Calculated properties

When Si2Ta (P6422) is measured, the volume is 14.47 Å³/atom (diffraction). At the PBE level, Si2Ta [No. 139] shows a volume per atom of 14.8 Å^3/atom.